{"formula": "Rb3AuSn4", "sg": "Pmmn, No. 59", "xc": "HSE06", "volume [Å³/atom]": 40.4}
{"formula": "NiCu", "sg": "P63/mmc", "case": "(10-10) surface, 6.4 Å film", "xc": "PBEsol", "mean distance to the nearest neighbour [Å]": 2.411, "distance between the film's outermost nuclei [Å]": 5.166, "shortest distance between two atoms [Å]": 2.356}
{"formula": "Cd3Zn2S5", "sg": "C2, No. 5", "case": "(100) facet, 13.4 Å thick film", "xc": "HSE06", "surface energy [J/m2]": 0.84}
{"formula": "Co2Te2ClBr", "sg": "Pmm2, No. 25", "case": "neutral antisite tellurium on the cobalt sublattice (Te_Co) (next to 2 Br and 4 Te), 24-atom supercell", "xc": "LDA", "remark": "doubtful", "density of states within about 0.4 eV of the Fermi level [states/eV per atom]": 0.742, "net spin moment of the cell [μB]": 0.002}
{"formula": "Ta4N5", "sg": "I4/m, No. 87", "xc": "rMS-RPBEl", "density of states within about 0.4 eV of the Fermi level [states/eV per atom]": 0.193}
{"formula": "Ta4W2Mo3", "sg": "P-3m1, No. 164", "xc": "PBEsol", "density of states within about 0.4 eV of the Fermi level [states/eV per atom]": 0.611, "shear modulus (Hill average) [GPa]": 103.0, "Young's modulus (Hill average) [GPa]": 272.7, "elastic constant C11 [GPa]": 389.8, "elastic constant C12 [GPa]": 195.0, "elastic constant C13 [GPa]": 189.9}
{"formula": "Mg4Ag3Ge", "sg": "R-3m", "case": "(11-20) surface, 11.6 Å film", "xc": "HSE06", "remark": "doubtful: it includes the strain energy of another functional's geometry", "surface energy [J/m2]": 0.74}
{"formula": "FeAg2ZnO4", "sg": "P2/m, No. 10", "case": "neutral missing silver atom (v_Ag) (site 1 of 2), 32-atom supercell", "xc": "r²SCAN", "mean outward shift of the defect site's first shell of neighbours [Å]": 0.083, "largest shift of a host atom [Å]": 0.085}
{"formula": "B20 RuSi", "case": "sulfur substitutional on ruthenium (S_Ru), 1 in every 16 substituted", "xc": "SCAN+rVV10", "remark": "doubtful: it includes the strain energy of another functional's geometry", "substitution energy [eV]": 3.80}
{"formula": "Hf3Fe2Ni", "sg": "P4/mmm, No. 123", "case": "platinum substitutional on nickel (Pt_Ni), 1 in every 4 substituted", "xc": "r²SCAN+rVV10", "substitution energy [eV]": -1.23}
{"formula": "ScInAl2N4", "sg": "C2/m, No. 12", "case": "(010) facet, 6.1 Å thick film", "xc": "HSE06", "ionization energy [eV]": 4.77}
{"formula": "CaMg2Y3", "sg": "P4/mmm, No. 123", "case": "(110) facet, 5.3 Å thick film", "xc": "r²SCAN", "mean distance to the nearest neighbour [Å]": 3.308, "distance between the film's outermost nuclei [Å]": 3.423, "shortest distance between two atoms [Å]": 3.226}
{"formula": "wolframite-type GaTaO4", "xc": "LDA", "remark": "doubtful: it includes the strain energy of another functional's geometry", "formation energy [eV/atom]": -2.87}
{"formula": "TiS3", "sg": "Cmcm, No. 63", "case": "2D slab, 2L", "xc": "HISS", "calculated band gap [eV]": 1.41, "observed": "TiS3 (P21/m): optical gap 1.07 eV (at an unstated temperature, from the photocurrent's spectrum, on interconnected ribbons)"}
{"formula": "SrIn5", "sg": "F-43m, No. 216", "case": "neutral missing strontium atom (v_Sr), 24-atom supercell", "xc": "HSE06", "remark": "doubtful", "density of states within about 0.4 eV of the Fermi level [states/eV per atom]": 0.430}
{"formula": "Be3ZnCd2Se3Te3", "sg": "P31m, No. 157", "xc": "PBEsol", "remark": "doubtful", "static dielectric constant": 9.6}
{"formula": "Pb4GeTe5", "sg": "R-3m", "case": "(11-20) surface, 4.5 Å film", "xc": "r²SCAN", "calculated smallest direct gap [eV]": 1.246}
{"formula": "CdSnS2", "sg": "P6_3mc, No. 186", "xc": "PBEsol", "formation energy [eV/atom]": -0.45}
{"formula": "In4Si", "sg": "P-1, No. 2", "xc": "PBEsol", "volume [Å³/atom]": 24.1}
{"formula": "CdGa2HfO6", "sg": "P-3m1", "case": "(10-10) surface, 8.9 Å film", "xc": "HSEsol", "ionization energy [eV]": 6.62}
{"formula": "Sc4Au2AgGa", "sg": "R-3m", "case": "(11-20) surface, 4.7 Å film", "xc": "PBEsol", "work function [eV]": 3.78}
{"formula": "Co3Si7", "sg": "Im-3m", "case": "Ga substituting for Si (4-fold site), 1 in 28", "xc": "r²SCAN+rVV10", "remark": "doubtful", "substitution energy [eV]": -0.18}
{"formula": "TiNi2SiGe", "sg": "Fmm2, No. 42", "xc": "r²SCAN", "density of states within about 0.4 eV of the Fermi level [states/eV per atom]": 0.685}
{"formula": "Sn2BO3Br", "sg": "P321", "xc": "r²SCAN", "volume [Å³/atom]": 19.5}
{"formula": "La3PdAl3Si2", "sg": "P31m, No. 157", "case": "tin substitutional on silicon (Sn_Si), 1 in every 12 substituted", "xc": "r²SCAN", "density of states within about 0.4 eV of the Fermi level [states/eV per atom]": 0.458}
{"formula": "TiV2NiSi2", "sg": "R-3m, No. 166", "xc": "PBEsol", "calculated band gap [eV]": 0.00}
{"formula": "Zr3Ge", "sg": "I-4, No. 82", "case": "niobium substitutional on zirconium (Nb_Zr) (13-fold site), 8.33% Nb doping", "xc": "OFR2", "density of states within about 0.4 eV of the Fermi level [states/eV per atom]": 0.941}
{"formula": "Cs2MgI4", "sg": "I4/mmm", "case": "neutral I vacancy (next to 2 Mg), 35-atom cell, from the pure elements", "xc": "r²SCAN+rVV10", "remark": "doubtful: it includes the strain energy of another functional's geometry", "formation energy [eV]": 3.91}
{"formula": "Zr5SnSb2", "sg": "C2/c, No. 15", "case": "indium substitutional on tin (In_Sn), 1 in every 4 substituted", "xc": "r²SCAN", "density of states within about 0.4 eV of the Fermi level [states/eV per atom]": 0.714}
{"formula": "Fe4Pt2Pd3", "sg": "C2/m, No. 12", "case": "(001) facet, 15.3 Å thick film", "xc": "PBEsol", "work function [eV]": 4.47}
{"formula": "Ga8S8Te3Se", "sg": "Pmm2, No. 25", "xc": "PET-OMat-S (machine-learned potential)", "bulk modulus [GPa]": 25}
{"formula": "Hf4AuC2S", "sg": "P-6m2, No. 187", "case": "neutral missing sulfur atom (v_S), 32-atom supercell", "xc": "r²SCAN", "density of states within about 0.4 eV of the Fermi level [states/eV per atom]": 0.438}